Within DFT (LDA), CsCl-type thallium iodide is found to have an E_form of -0.8 eV atom⁻¹. Experimentally, TlI (Cmcm) has a formation enthalpy of -30 kcal/mol. Within DFT-PBE, MgCd₂O₃ (space group P-3m1) (biaxially strained by +1% in the (0001) plane) is found to have a strain energy Es of 1.575 meV/atom and an average in-plane stress (tensile positive) of 2.190 GPa. Within PET-OMat-S (machine-learned potential), Ni4GeSi3 (space group Pm) (+1.6% uniaxial strain along [001]) is found to have a volume of 13 Å3/atom. Within MACE-MPA-0 (machine-learned potential), AlInGa₂O₆ (space group R3) is found to have a stiffness matrix element C44 of 73.66 GPa, a Hill-averaged Poisson ratio of 0.300, a polycrystalline P-wave velocity of 7.002 km/s, a transverse sound velocity vt of the polycrystalline aggregate of 3.745 km/s and a Debye temperature from elastic constants of 571.5 K. Within DFT (LDA), MnZn (space group Pm-3m) is found to have a bulk modulus of 160 GPa. CuSbCl₄ (space group C2/m) was studied in PBE+D3(BJ), where its calculated VBM–CBM gap equals 0.6 eV. Within DFT-r2SCAN, Rb2P3 (space group Fmmm) is found to have an E_form of -0.6 eV atom⁻¹. Within vdW-DF, CoAgNi (space group P3m1) (-2.25% [0001] uniaxial strain) (remark: doubtful) is found to have a calculated VBM–CBM gap of 0.0 eV. Within DFT-PBEsol, Ba₂LaNbO₆ (space group C2/m) (ε_biax = +1.5% in the (010) plane, all other strains zero) is found to have a CBM effective mass of 0.79 m_e. Within PET-OMat-S (machine-learned potential), PtCu₃ (space group R-3m) is found to have an E_form of -0.1 eV atom⁻¹. Experiment gives PtCu3 (Pm-3m) a formation enthalpy of -43.2 kJ/mol. cassiterite (tin dioxide) (biaxially strained by -1% in the (110) plane) was studied in DFT-r2SCAN, where its out-of-plane strain normal to (110) equals 0.392 %. NbW₃Se₈ (space group Pmm2) (-3% [100] uniaxial strain) was studied in GFN1-xTB (tight binding), where its mean density of states in a window of roughly ±0.4 eV centred on EF equals 0.306 states/eV per atom, its strain energy Es equals 8.127 meV/atom and its applied uniaxial stress (σ > 0 for tension) equals -4.716 GPa. Within DFT-PBEsol, Al₂BN₃ (space group P6₃mc) (P = 4 GPa) is found to have a harmonic mean of the directional hole effective masses of 0.814 m_e. MnFeNi₆ (space group Fm-3m) was studied in AM05, where its mean density of states in a window of roughly ±0.2 eV centred on EF equals 0.822 states/eV per atom, its spin polarization near the Fermi level equals -26.94 % and its maximum local spin moment equals 3.138 Bohr magnetons. Within DFT-r2SCAN, Hf₂TiTaO₈ (space group P2) is found to have a volume of 13 Å3/atom. magnesium sulfide (space group P6₃mc) (biaxially strained by -1% in the (0001) plane) was studied in B3LYP, where its calculated VBM–CBM gap equals 5.1 eV.